rhombohedral NaBiHf2O6 (R3); HSE03+SOC; calculated minimum direct band gap 4.128 eV
KCdTlCl6 (P312); HSE06 hybrid DFT; calculated minimum direct band gap 3.753 eV
KNaZn2P2 (P-3m1); r²SCAN+D3(BJ); calculated minimum direct band gap 1.509 eV
orthorhombic ordered Zr0.25Ti0.25Hf0.5O2 (C222), on the lattice of ZrTiGe2O8; r2SCAN meta-GGA; calculated minimum direct band gap 3.850 eV
trigonal Cd2ZnSe3 (P3m1); HSE06 hybrid DFT; calculated minimum direct band gap 1.576 eV; vs measured: Cd2ZnSe3 (alloy, P63mc): band gap = 1.99 eV (295 K, photoluminescence)
tetragonal KCuCl2 (I-42d), +1.5% biaxial strain in the (001) plane; HSE06 hybrid DFT; calculated minimum direct band gap 2.982 eV
orthorhombic CsNiH (Cmcm), on the lattice of FrNiH; HSE06 hybrid DFT (remark: doubtful); calculated minimum direct band gap 0.580 eV
tetragonal Ga7PSb6 (I-4m2); r²SCAN+SOC; calculated minimum direct band gap 0.209 eV